* ZrSe2, sheet: DFT-PBEsol ionization potential 5.53 eV
* In5PNSb3 [R3m]: PET-MAD-S 1.6 (machine-learned potential) V/N 28.8 Å3/atom
* Ag2ClBr [P3m1, #156]: DFT-PBEsol V/N 27.2 Å3/atom
* InBSb2 [P-4m2, #115]: HSE03 calculated band-gap energy 0.00 eV
* Ta2NbWO8 [P2/m, #10]: PET-OMAD-S (machine-learned potential) ΔE relative to the C2/m configuration 7.196 meV/atom
* Zn4S3Se [P3m1]: PET-MAD-S 1.6 (machine-learned potential) VRH shear modulus G 32.63 GPa, E_Hill 84.93 GPa, stiffness matrix element C11 117.5 GPa, stiffness matrix element C12 53.39 GPa, stiffness matrix element C13 41.03 GPa, stiffness matrix element C33 135.8 GPa
* AlB3N3P [Pmm2, #25], pressurized to 4.5 GPa: PBE+D3(BJ) lattice parameter a 2.781 Å, cell parameter along the b axis 5.990 Å, length of lattice vector c 4.991 Å, D_calc 2.644 g/cm³, mean nearest-neighbour distance 1.543 Å, shortest bond length from N to its first coordination sphere 1.431 Å
* GaS, 2D form, uniaxially strained in-plane by +0.8%, normal to a shortest lattice vector: revPBE+D3(BJ) (remark: without LO-TO splitting) highest-frequency Γ mode without LO–TO splitting 369 cm-1
* Mg2CdZn5O8 [Cm, #8]: hybrid DFT (HSE06) calculated smallest direct gap 2.474 eV
* PdS [P42/mmc, #131]: DFT-PBE (remark: without LO-TO splitting) highest-frequency Γ mode without LO–TO splitting 388 cm-1 [expt.: PdS (tetragonal PdS, P42/m): highest zone-centre phonon = 400.1 cm⁻¹ (ceramic, 10 K, Raman scattering)]
* InGa3Al2P6 [R3]: HSE06@PBE calculated smallest direct gap 2.153 eV
* InP [P4/mmm]: SCAN (remark: doubtful) electronic DOS in a window of about ±0.2 eV centered on the Fermi energy 0.476 states/eV per atom, Fermi-surface average of v_F 10.80 10⁵ m/s
* NiAs-type AlAs: DFT (r2SCAN) V/N 18.1 Å3/atom [expt.: AlAs (F-43m): volume = 22.67 Å³/atom (diffraction)]
* InAlPSb [P-4m2]: MACE-MPA-0 (machine-learned potential) lowest zone-center optical phonon frequency (negative if imaginary) 53.62 cm-1
* Sc2InAlN4 [R3m], R3m order with 30% unlike pairs: DFT-PBEsol average electron effective mass 0.54 m₀
* MgAl2O4 spinel [Fd-3m]: SCAN (remark: doubtful: it includes the strain energy of another functional's geometry) ΔE_f -3.37 eV/atom [expt.: formation enthalpy = -2299.9 kJ/mol (spinel)]
* HfZrN2 [P4/mmm, #123], +1% (100) biaxial strain: PET-OMAD-S (machine-learned potential) V/N 11.7 Å3/atom
* Co3Cu4Ga [P3m1, #156]: DFT-PBEsol ΔE_f 0.10 eV/atom
* IrPtSi2 [Pmn21]: MACE-MPA-0 (machine-learned potential) compression modulus 213 GPa
* TaNbN2 [Imm2], +3% biaxial strain in the (001) plane: TPSS V/N 11.5 Å3/atom
* ScIn2GaO6 [R3, #146]: hybrid DFT (HSE06) calculated band-gap energy 4.24 eV
* NbP [P-6m2, #187], -0.75% (10-10) biaxial strain: DFT-PBEsol (remark: without LO-TO splitting) highest-frequency Γ mode without LO–TO splitting 378 cm-1 [expt.: unstrained NbP (non-centrosymmetric body-centred tetragonal (NbAs type), I41md): highest zone-centre phonon = 389.2 cm⁻¹ (single crystal, 300 K, polarized micro-Raman)]
* VOBr, sheet, +4% biaxial strain in its plane: DFT (r2SCAN) E_vac − E_CBM 5.47 eV
* CdHgSTe [P3m1]: DFT-PBEsol (remark: without LO-TO splitting) highest-frequency Γ mode without LO–TO splitting 257 cm-1